First-principles data

compound; symmetry; case; theory; remark; result; experiment
MnMoO4; Cmmm; +1% biaxial strain in the (010) plane; LDA; -; cell volume per atom 9.9 Å³ per atom; unstrained MnMoO4 (C2/m): volume = 14.23 Å³/atom (diffraction)
MnFeCoNi; #25; (001) in-plane biaxial strain of +0.8%; r2SCAN+rVV10; -; magnetic moment 2.09 μ_B/atom; unstrained MnFeCoNi (fcc, Fm-3m): saturation moment per atom = 0.19 μB (as-cast, not at 0 K)
B2 MnPd; Pm-3m; -; PBEsol; not the ground state; "average DOS within approximately ±0.2 eV of the Fermi level 0.585 states/eV per atom; spin polarisation of the electronic states near the Fermi level -55.24 %; max. atomic spin moment ms 3.871 μB"; MnPd (CuAuI type, P4/mmm): ordered moment = 4.4 μB (for Mn, 298 K, neutron diffraction)
Ge2SSe; #1; -; LDA; -; formation energy from the elements -0.28 eV atom⁻¹; -